Computed values

DFT (r2SCAN) run on BeZnGe₂As₄ [I4̄, No. 82], +1% uniaxial deformation along [110], cell otherwise fixed finished: theoretical band gap = 0.8 eV
HSEsol run on Cd5SSe3Te [R3m], at 8 GPa finished: theoretical band gap = 0.9 eV
evGW@r2SCAN run on GaAl3N4 [R3m], -1% biaxial strain in the (0001) plane finished: theoretical band gap = 4.5 eV [experiment: Al0.75Ga0.25N (alloy, wurtzite, P63mc): band gap 5.25 eV (film, 300 K, deep-UV photoluminescence)]
hybrid DFT (HSE06) run on FeNi₅ [P6̄2m, No. 189] finished: theoretical band gap = 0.0 eV
hybrid DFT (HSE06) run on ordered Si₀.₁₂₅Ge₀.₈₇₅ [I4̄2m, No. 121] finished: theoretical band gap = 0.8 eV
hybrid DFT (HSE06) run on Sr₅CaMg₂Ag₄ [I4/mmm, No. 139], in the unit cell of BaSr₅Mg₂Ag₄ finished: theoretical band gap = 0.0 eV
hybrid DFT (HSE06) run on Y2InAlN4 [P3m1] finished: theoretical band gap = 2.1 eV
hybrid DFT (HSE06) run on Ta₆NiPt₃ [Amm2, No. 38], -0.75% isotropic strain within the (100) plane finished: theoretical band gap = 0.0 eV